Simulation summary

crystal  symmetry  case  method  remark  result  experiment
Bi$_{2}$Cd  I4/mmm  -  DFT (LDA)  doubtful  mean Fermi velocity 9.625 10⁵ m/s  -
full-Heusler TaFe$_{2}$Al  -  -  DFT-PBEsol  -  bulk modulus 239 GPa  -
Pb2TiSnO6  P4/mmm  -  rSCAN  -  hole mass (harmonic mean over directions) 0.507 m_e  -
Ta$_{2}$CrN$_{3}$  P$\bar{6}$2m  -  MACE-MPA-0 (machine-learned potential)  -  formation energy -0.76 eV per atom  -
Mg$_{3}$ZnO$_{4}$  C2/m  (001) plane strained biaxially by -2.4%  vdW-DF-C09  -  energy relative to the unstrained cell 13.38 meV/atom; mean in-plane stress, positive in tension -9.593 GPa  -
PtSSe  -  sheet  DFT (LDA)  -  computed band gap 1.49 eV  -
Al6N3P2As  P3m1  -  MACE-MPA-0 (machine-learned potential)  without LO-TO splitting  highest zone-center phonon 703 cm⁻¹  -
CuPt-ordered Ga2PAs  R3m  on the lattice of Al2PAs  GFN1-xTB (tight binding)  -  lowest optical phonon at the zone centre (negative if imaginary) 50.10 cm⁻¹  -
AlB3As4  Pmm2  -  GFN1-xTB (tight binding)  doubtful: it relaxed to a cell whose proportions differ from the given one's by over 8%  density of states within about 0.2 eV of the Fermi level 0.146 states/eV per atom  -
AlB2N3  P63mc  +1% biaxial strain in the (0001) plane  DFT-PBE  -  computed smallest direct gap 5.170 eV  -
NiAgCu  I4mm  at 3 GPa  rSCAN  -  density of states within about 0.2 eV of the Fermi level 0.599 states/eV per atom; mean Fermi velocity 4.592 10⁵ m/s  -
Al$_{4}$NPAs$_{2}$  R3m  -  DFT (LDA)  doubtful: it includes the strain energy of another functional's geometry  formation energy -0.55 eV per atom  -
Ga$_{3}$PAs$_{2}$  Cm  chemically ordered, Imm2  AM05  doubtful: it includes the strain energy of another functional's geometry  energy relative to the Cm order -2.103 meV/atom  -
antifluorite K$_{2}$ReBr$_{6}$  -  -  DFT-r2SCAN  not the ground state; doubtful: it includes the strain energy of another functional's geometry  formation energy -1.30 eV per atom  formation enthalpy -1036 kJ/mol, or -1.193 eV/atom (solution thermochemistry)
zinc-blende CdS  -  at 2 GPa  DFT-PBEsol  -  lattice constant a 5.775 Å; density 4.983 g/cm³; mean distance to the nearest neighbour 2.501 Å; shortest distance from Cd to its first shell of neighbours 2.501 Å; longest distance from Cd to its first shell of neighbours 2.501 Å; change in volume -2.957 %  CdS (F-43m) at ambient pressure: a = 5.818 Å; CdS (cubic, F-43m) at ambient pressure: density 4.82 g/cm³
Sr$_{2}$FeSn$_{2}$O$_{7}$  P$\bar{4}$2$_{1}$m  -  PBE+U  -  volume 17.6 Å³ per atom  -